Task: estimate the r2SCAN result for Nb2WVO8 in Cmm2 (-4.5% (001) biaxial strain, out-of-plane dimension fixed).
Answer: DOS within ~0.4 eV of EF 0.279 states/eV per atom, spin polarization near the Fermi level 32.27 %, largest local magnetic moment (spin contribution) 1.893 Bohr magnetons and half-trace of the in-plane stress tensor (compression negative) -32.77 GPa

Task: estimate the PBEsol result for Cd3SnS4 in Cmmm.
Answer: volume 20.6 A^3/atom

Task: estimate the LDA result for In6N5P in P3m1 (ε_biax = +0.8% in the (0001) plane).
Answer: DOS within ~0.4 eV of EF 0.065 states/eV per atom

Task: estimate the PBE result for CrNbSe4 in Cmmm (on the lattice of CrNbS4).
Answer: DOS within ~0.2 eV of EF 0.585 states/eV per atom, spin polarization near the Fermi level 13.72 % and largest local magnetic moment (spin contribution) 1.821 Bohr magnetons

Q: What does PET-MAD-S 1.6 (machine-learned potential) give for RbGaF4 in I-4m2?
A: The C44 is 13.60 GPa, the Poisson's ratio (Voigt–Reuss–Hill average) is 0.292, the longitudinal wave velocity of the polycrystalline aggregate is 3.293 km/s, the polycrystalline shear wave velocity is 1.785 km/s and the Debye temperature ΘD from the average sound velocity is 228.9 K.

Q: What does TPSS give for Fe3Ni5 in Pmm2?
A: The DOS within ~0.2 eV of EF is 0.952 states/eV per atom, the spin polarization near the Fermi level is -64.94 % and the largest local magnetic moment (spin contribution) is 2.721 Bohr magnetons.

Q: What does PBEsol give for In6AlSb2As5 in Cm?
A: The volume is 29.0 A^3/atom.

Task: estimate the PBEsol+SOC result for face-centered cubic tin.
Answer: DOS within ~0.2 eV of EF 0.534 states/eV per atom

Task: estimate the rSCAN result for a free-standing 2D crystal of PtS2 (platinum disulfide) (ε_biax = +4.8% in plane).
Answer: energy difference ΔE with respect to the unstrained lattice 57.21 meV per atom and average in-plane stress (tensile positive) 4.956 N/m

Task: estimate the SCAN result for CaLaFeTiO6 in F-43m (remark: doubtful: the run may have ended in a false, metastable or unconverged electronic or spin state).
Answer: DOS within ~0.2 eV of EF 0.617 states/eV per atom, spin polarization near the Fermi level -39.92 % and largest local magnetic moment (spin contribution) 2.183 Bohr magnetons

Experiment gives Cd0.5Zn0.5S0.5Se0.5 (wurtzite, P63mc) a band gap of 2.43 eV (film, 300 K, optical transmission).
Q: What does GW (G0W0 from PBEsol) give for CdZnSSe in Pmm2?
A: The theoretical E_gap is 1.55 eV.

Q: What does PBEsol give for BaZn2P2 in P-3m1 (remark: without LO-TO splitting)?
A: The top zone-centre optical mode is 297 cm-1.